Calculated properties

Formula & Space group & System & experiment & Functional & Remark & Result \\
\hline
hcp aluminum & - & - & Al (Fm-3m): volume = 16.60 Å³/atom (diffraction) & PET-OMat-S (machine-learned potential) & - & volume per atom 17 Å³/atom \\
alpha-manganese telluride & - & (11-20)-oriented surface, 4.2-Å-thick slab & - & LDA & not the ground state; doubtful: it includes the strain energy of another functional's geometry & γ$_{surf}$ 0.5 J m-2 \\
YAgO2 & P63/mmc & N substituting for O, 1 in 16 & - & GGA-PBEsol & - & net spin magnetisation per cell 1 μB; highest spin magnetic moment among all atomic sites 0.401 μB \\
AlGaNAs & P3m1 & (11-20)-oriented surface, 3.5-Å-thick slab & - & LDA & - & CBM depth below vacuum 3.3 eV \\